DFT results

formula	symmetry	case	functional	remark	calculated band-gap energy [eV]	lab value
InSbSTe2	-	sheet, on the lattice of BiSbSTe2	HSEsol	-	0.67	-
ordered Ge₀.₂₅Si₀.₇₅	P3m1, no. 156	-1% (101̄0) biaxial strain	GFN1-xTB (tight binding)	-	0.26	-
HgZn3S2Se2	Cm	-1.5% uniaxial strain along [100]	HSE06@PBE	-	1.46	-
InGa4P5	R3m	at 1 GPa	SCAN	-	1.47	-
cubic CsO₄Cl	-	+3.6% (111) biaxial strain	PBE	-	5.23	-
Sc6InN7	C2/m	-	PBE	-	0.49	-
ordered Mg₀.₈Zn₀.₂Se	C2/m, no. 12	-	PBE	-	1.01	-
Cu2InGaO4	P-3m1	at 9 GPa	HSE06	-	2.07	-
cuprite-type Ag₂O	Pn3̄m, no. 224	-	GW (G0W0@PBE)	-	1.02	band gap 1.4 eV (direct, approximate)
Al₂CS	R3m, no. 160	-	HSE06@PBE	-	1.80	-
NbMnP₂	P3̄m1, no. 164	-	rSCAN	-	0.00	-
ordered Hf₀.₇₅Zr₀.₂₅O₂	C2/c, no. 15	-	B3LYP	-	6.37	-
PdS₂	Pa3̄, no. 205	at the lattice parameters of PdSe₂	r2SCAN+rVV10	-	0.00	unstrained PdS2 (Pbca): band gap 0.8 eV (powder, upper end of quoted experimental range 0.7-0.8 eV)
GeO₂	I4₁/amd, no. 141	-	HSE06@PBE	-	3.72	GeO2 (rutile, P42/mnm): band gap 4.68 eV
ordered Ge₀.₅Si₀.₅O₂	Cmmm, no. 65	+1.5% (001) biaxial strain, out-of-plane dimension fixed	PBE0@PBE	-	4.94	-
SnO₂	P3₂21, no. 154	under an applied pressure of 8 GPa	PBEsol	-	0.91	SnO2 (tetragonal, P42/mnm) at ambient pressure: band gap 3.6 eV
TaBaSbO₆	F4̄3m, no. 216	-	LAK	-	3.36	-
SnIn₂La	P4/mmm, no. 123	+1.5% (110) biaxial strain	TPSS	-	0.00	-
HfTiO4	P21/m	+1.2% biaxial strain in the (010) plane	optB88-vdW	-	3.18	HfTiO4 (orthorhombic, Pbcn): optical gap 3.42 eV (film, annealed, indirect allowed transition, XPS Hf:Ti 0.38:0.62, optical absorption)
PtNi3Sn2Si2	Pm	-	r²SCAN	-	0.00	-
ordered W₀.₅Mo₀.₅Se₂	P6̄m2, no. 187	-0.8% (0001) biaxial strain	PBE0@PBE	-	1.87	W0.5Mo0.5Se2 (monolayer, P63/mmc): optical gap 1.57 eV (monolayer, 300 K, photoluminescence)
hieratite (K₂SiF₆)	-	ε_[111] = +1.5%, uniaxial	HSEsol	-	9.71	unstrained K2SiF6 (Fm-3m): optical gap 9.6 eV (powder, 7.3 K, exciton peak in synchrotron VUV luminescence excitation spectrum)
CuTa	Cmmm, no. 65	at the lattice parameters of TaAg	PBE	-	0.00	-
Sn₂WZrS₄	P6̄m2, no. 187	-	LDA	-	0.00	-
B1 CaSe	-	ε_[110] = +0.75%, uniaxial	GW (G0W0@PBE)	-	3.71	unstrained CaSe (NaCl type, Fm-3m): band gap 3.85 eV (single crystal, 2 K, indirect, X conduction band to Gamma valence band)
Zn₃Hg₃SeTe₅	P3m1, no. 156	-	HSE06	-	0.53	-
VZrSi₄	P2, no. 3	-	PBEsol	-	0.00	-
Ti₂Mg₃O₇	Cmc2₁, no. 36	-	PW91	-	2.95	-
Ru₃NbTaTi	Pmm2, no. 25	-	r²SCAN	-	0.00	-
Zn₂SO₄	P2/c, no. 13	+1.5% (001) biaxial strain	PBE0@PBE	-	4.24	-
AlFe₂Mo	Fm3̄m, no. 225	-	PBE	not the ground state	0.00	-
Sn2PbSi	R3m	-	r²SCAN	-	0.00	-